Computed values

According to DFT-r2SCAN, Ca2ScAlO5 (space group #9) has a calculated smallest valence-to-conduction band separation at the same k-point of 4.25 eV.
According to DFT-r2SCAN, LiFeZnP2 (space group #49) has a net magnetic moment μ of 0.00 μB per atom.
At the DFT-PBE level, Ba2Au2O5 (space group #84) shows a net magnetic moment μ of 0.00 μB per atom.
According to r2SCAN+rVV10, KNa2GdBr6 (space group #4) (remark: the crystal is unstable) has an anodic limit vs. Na of 3.48 V, a lower limit of the electrochemical stability window vs. Na of 1.50 V and a voltage window width ΔV (vs. Na) of 1.98 V.
According to r2SCAN+rVV10, verbeekite (PdSe2) has a calculated density of 7.16 g/cm³, a formation energy with respect to competing phases of -47 meV/atom and an E_coh per atom of 3.61 eV atom⁻¹. Measurements on PdSe2 (distorted pyrite-type orthorhombic, Pbca) find a density of 6.77 g/cm³.
At the DFT-r2SCAN level, Re4Os5Pd (space group #38) (without spin polarization) shows a volume per atom of 14.3 Å3/atom.
According to DFT-r2SCAN, ThNi2Si (space group Pmma) has an enthalpy of formation of -0.64 eV atom⁻¹.
At the DFT-r2SCAN level, Ba4Cr3Ni5As8 (space group #5) shows an enthalpy of formation of -0.75 eV atom⁻¹.
According to r2SCANh, BaBiO2F (space group #51) has a net magnetic moment μ of 0.00 μB per atom.
According to DFT-r2SCAN, NiRh3Al3 (space group #148) has a maximum on-site magnetic moment of 0.66 μB, a spontaneous magnetization of 0.00 T, a magnitude of the spin polarization at the Fermi level of 0.0 % and an energy of the lowest non-ferromagnetic order relative to the ferromagnetic state of -5 meV per magnetic atom.
At the DFT-PBEsol level, V3Co2N (space group P4132) shows a net magnetic moment μ of 0.36 μB per atom.
According to r2SCAN+rVV10, Cs2CaYBr6 (space group #187) has a volume per atom of 35.4 Å3/atom.
At the DFT-r2SCAN level, Zr2Pd2Sn (space group P42/mnm) shows a bulk modulus B_0 of 143 GPa.
According to r2SCAN+rVV10, Cs2SrICl3 (space group #57) has an enthalpy of formation of -2.42 eV atom⁻¹.
According to DFT-PBE, Zr4Ru4Rh3As6 (space group #139) has a volume per atom of 16.2 Å3/atom.
At the DFT-HSE06 level, Rb4CuAuC4 (space group #166) shows a net magnetic moment μ of 0.00 μB per atom.
At the r2SCAN+rVV10 level, TlAsO3 (space group #163) shows a volume per atom of 15.6 Å3/atom.
According to DFT-PBE, RbCuCl3 (space group #60) has a maximum on-site magnetic moment of 0.51 μB, a spontaneous magnetization of 0.00 T and an energy of the lowest non-ferromagnetic order relative to the ferromagnetic state of -6 meV per magnetic atom.
According to DFT-r2SCAN, B2 LaCd has a volume per atom of 30.4 Å3/atom. When LaCd (Pm-3m) is measured, the volume is 29.66 Å³/atom (diffraction).
At the r2SCAN+U+rVV10 level, ordered W0.5Mo0.5Br3 (space group #162) shows a maximum on-site magnetic moment of 2.23 μB and a spontaneous magnetization of 0.00 T.
At the r2SCAN+U+rVV10 level, Ca2CoO2Br2 (space group P3m1) shows a calculated energy band gap of 1.47 eV.
According to G0W0 with spin-orbit coupling, PbBrCl (space group #189) has a calculated energy band gap of 3.60 eV.
According to r2SCAN+rVV10, Tl5Tm2Bi3Te10 (space group #12) has a volume per atom of 34.7 Å3/atom.
According to DFT-r2SCAN, YInTe2 (space group #166) has a volume per atom of 34.1 Å3/atom.